Calculated properties

formula  space group  system  theory  remark  result  experiment
AgCuCdSiTe4  #82  -  PET-OMat-S (machine-learned potential)  -  mean atomic volume 30.5 Å³/atom  -
Ti6C3S2  #12  under biaxial strain of -2% in the (100) plane  DFT (PBEsol)  -  mean atomic volume 12.5 Å³/atom  -
PdPt2AgO6 (palladium platinum silver oxide)  #65  -  SOGGA  -  calculated bandgap energy 0.00 eV  -
MnSi (manganese silicide)  #221  -  HSE06 hybrid DFT  -  calculated bandgap energy 0.00 eV  MnSi (P213): band gap = 0 eV (a metal, no gap)
Fe2TiO4  Fd-3m  -  DFT (PBEsol)  -  mean atomic volume 10.6 Å³/atom  volume = 11.14 Å³/atom (diffraction)
Ti-Cu compound TiCu3  #225  -  AM05  -  mean atomic volume 12.4 Å³/atom  -
Be2Si2P3As  #1  P1 configuration, 58% heteroatomic pairs  optB86b-vdW  doubtful: it includes the strain energy of another functional's geometry  energy relative to the ordered C2 structure 38.44 meV atom⁻¹  -
NpN2 (neptunium nitride)  #225  -  HSE06 hybrid DFT  doubtful  modulus of rigidity (Hill average) 54.21 GPa; VRH Young's modulus 147.5 GPa; second-order elastic constant C11 391.7 GPa; second-order elastic constant C12 67.88 GPa; second-order elastic constant C44 20.42 GPa; Voigt-Reuss-Hill Poisson ratio ν_VRH 0.360  -
NiVO4 (nickel vanadium oxide)  #13  at a pressure of 3 GPa  DFT (PBEsol)  -  density of states N(E) averaged over approximately EF ± 0.4 eV 0.443 states/eV per atom; spin polarization ratio near the Fermi energy 32.17 %; highest spin moment of any atom 0.564 μ_B  -
Sc2O3 (scandium oxide)  #60  -  DFT (PBEsol)  doubtful  hole eff. mass (directional harmonic avg.) 1.333 m_0  -
Zr-Fe-Cu compound Zr6FeCu5  #71  -  PET-OMat-S (machine-learned potential)  -  bulk modulus B0 119 GPa  -
TaNb3Ni2Si4  Cm  -  HSE06 hybrid DFT  -  ΔEf -0.81 eV per atom  -
ordered In0.5Ga0.5As  #227  -  PET-OMat-S (machine-learned potential)  -  mean atomic volume 21.6 Å³/atom  -
Ta-Pd-Zn compound TaPd6Zn  #123  at a pressure of 3 GPa  r2SCAN meta-GGA  -  unit-cell parameter a 3.902 Å; lattice parameter c 7.699 Å; mass density 12.53 g/cm³; average nearest-neighbor distance 2.734 Å; shortest Zn–X distance (X in the first shell) 2.754 Å; longest Zn bond length in the first coordination shell 2.759 Å  -
PbMn2F6  P-31m  no spin  r2SCAN meta-GGA  -  mean atomic volume 13.7 Å³/atom  -
Hf-Ir-Sn compound HfIr6Sn  #65  Cmmm configuration  PET-MAD-S 1.6 (machine-learned potential)  -  bulk modulus B0 254 GPa  -
CsCuC2  P4/mmm  -  DFT (PBEsol)  without LO-TO splitting  top zone-centre optical mode 1955 cm-1  CsCuC2 (P42/mmc): highest zone-centre phonon = 1945 cm⁻¹ (powder, Raman)
Al3N2As  #119  under biaxial strain of +0.75% in the (001) plane  DFT (PBEsol)  -  mean atomic volume 13.7 Å³/atom  -
NbW2Ge2Si4  #42  [010] axis strained uniaxially by -1.5%  HSE12+SOC  -  calculated bandgap energy 0.00 eV  -
NaReF6 (sodium rhenium fluoride)  #166  -  PBEsol+SOC  -  calculated bandgap energy 0.21 eV  -
FeZn2InN (iron zinc indium nitride)  #123  -  r2SCAN meta-GGA  not the ground state; doubtful: the cell isn't fully relaxed  mean atomic volume 14.5 Å³/atom  -
Nb-Co-Al compound Nb3Co4Al  #123  -  r2SCAN meta-GGA  -  density of states N(E) averaged over approximately EF ± 0.2 eV 0.571 states/eV per atom  -
ordered Mg0.75Zn0.25O  #166  -  r2SCAN meta-GGA  -  unit-cell parameter a 2.983 Å; lattice parameter c 58.36 Å; mass density 4.482 g/cm³; average nearest-neighbor distance 2.100 Å  -
SnPbGe2 (tin lead germanide)  #9  -  AM05  doubtful: it includes the strain energy of another functional's geometry  ΔEf 0.18 eV per atom  -